DFT results

r2SCAN+rVV10 with independent particles and HSE06's gap, where absorption reaches 1 per μm predicts that CsBi2CuS4 (space group Cmc21) (gap: HSE06, wavelength: 589, thickness: 500) has a threshold energy hν for an absorption coefficient of 1 per micron of 1.33 eV.
r2SCAN+rVV10 predicts that Br10La6Ni (space group P-1) has a calculated energy gap of 0.17 eV.
r2SCAN+rVV10 gives LaAlCl (space group P-3m1) a magnetic moment per atom of 0.00 μ_B/atom.
r2SCAN predicts that Na2CuO2 (space group Immm) has an E_f of -1.22 eV/atom.
r2SCAN gives Dy2Na2O9P2 (space group I-42m) (remark: 4f levels left out) a calculated minimum direct band gap of 4.94 eV.
PBE predicts that ClFeMoO4 (space group P4/nmm) has a cell volume per atom of 18.7 Å³ per atom. In the lab, it shows a volume of 16.24 Å³/atom (diffraction).
PBEsol+DMFT at 600 K with a fixed double counting predicts that ScCo3B2 (space group P6/mmm) (double counting: fixed, kelvin: 600) has a percentage of magnetic-ion-derived states at the poorer edge of the DMFT gap E_g, reported as 0 if E_g is zero or set by a wide band of 0.0 %.
r2SCAN+U gives Bi4CoLiO8 (space group P-1) a magnetic moment per atom of 0.00 μ_B/atom.
PBE gives MnAg4 (space group P-3m1) a cell volume per atom of 17.2 Å³ per atom.
r2SCAN+U predicts that F4TlV (space group P4/mbm) has an E_f of -2.81 eV/atom.
r2SCAN gives In2NaRh (space group Cmcm) a magnetic moment per atom of 0.00 μ_B/atom.
r2SCAN, of the electrons alone, at long wavelengths predicts that RaSrHf2O6 (space group Pmma) has a refractive index n of 2.061 and a birefringence of 0.009.
r2SCAN gives β-As2Mg3 (space group P-3m1) a crystal density of 3.51 g/cm³ and a formation energy with respect to competing phases of 32 meV per atom. In experiments on As2Mg3 (cubic, Ia-3), the density is 3.148 g/cm³ (298 K).
r2SCANh gives Li4AuCl5 (space group P2/c) an E_f of -1.73 eV/atom.
r2SCAN gives HfO3Sr (space group Pnma) a crystal density of 7.64 g/cm³, a formation energy with respect to competing phases of -49 meV per atom and a cohesive energy E_c of 6.99 eV/atom. Experimentally, it has a density of 7.6 g/cm³ (orthorhombic perovskite).
r2SCAN+U predicts that FeLaMoO6 (space group P3) has an E_f of -2.43 eV/atom.
HSE06 gives RhIrTe4 (space group Pmn21) a calculated energy gap of 0.00 eV.
PBE gives TiBH (space group R-3m) a crystal density of 4.20 g/cm³, a formation energy with respect to competing phases of 11 meV per atom, a cohesive energy E_c of 5.37 eV/atom and a density of states at the Fermi level of 0.18 per eV per atom.
r2SCAN predicts that H6MgNi2 (space group P6/mmm) has a crystal density of 3.83 g/cm³, a formation energy with respect to competing phases of 83 meV per atom, a cohesive energy E_c of 2.83 eV/atom and a density of states at the Fermi level of 0.17 per eV per atom.
r2SCAN gives KO5SiTa (space group P-3m1) an E_f of -2.95 eV/atom.
r2SCAN gives Al2MoNbTi4 (space group I4/mmm) a B_0 of 144 GPa.
derived from the RPA on formation and cohesion (on PBEsol's orbitals) gives B4TiZr (space group P6/mmm) a heat released on formation per unit weight in the random phase approximation of 3.319 kJ/g.
r2SCAN+U gives FeO6PdRa2 (space group P2/c) a magnetic moment per atom of 0.00 μ_B/atom.
r2SCAN+rVV10 predicts that UO2Cl2·H2O (space group P2_1/m) has an E_f of -2.05 eV/atom. As measured, UO2Cl2·H2O (P21/m) has a formation enthalpy of -381.8 kcal/mol for UO2Cl2(H2O) (298 K).
HSE06 gives BrITl2 (space group I4_1/amd) a calculated minimum direct band gap of 2.72 eV.
r2SCAN+U gives CoF6K2Pd (space group P4/mbm) a magnetic moment per atom of 0.00 μ_B/atom.
r2SCAN predicts that LiO3P (space group I-42d) has a crystal density of 2.51 g/cm³, a formation energy with respect to competing phases of 34 meV per atom and a cohesive energy E_c of 5.12 eV/atom. Experimentally, LiO3P (monoclinic, P2/c) has a density of 2.461 g/cm³.
r2SCAN gives F4NaTm (space group P4/nbm) an E_f of -4.04 eV/atom.
r2SCANh predicts that BeN2Si (space group Pmc2_1) has a calculated minimum direct band gap of 7.03 eV, a crystal density of 3.28 g/cm³ and a formation energy with respect to competing phases of -139 meV per atom. When BeN2Si (wurtzite, P63mc) is measured, the density is 3.24 g/cm³ (calculated from lattice parameters, X-ray).
HSE06 under pressure (with r2SCAN's cells and pressures) gives CsNaTe (space group P4/nmm) a derivative of the HSE06 energy gap with respect to ln V of -3.09 eV and a derivative of the minimum direct HSE06 bandgap with respect to ln V of -3.49 eV.
r2SCAN+rVV10 predicts that CdLa2Te4 (space group Fd-3m) has a magnetic moment per atom of 0.00 μ_B/atom.
PBE predicts that Br6NbRb (space group C2/c) has a crystal density of 3.39 g/cm³, a formation energy with respect to competing phases of -25 meV per atom and a cohesive energy E_c of 3.15 eV/atom.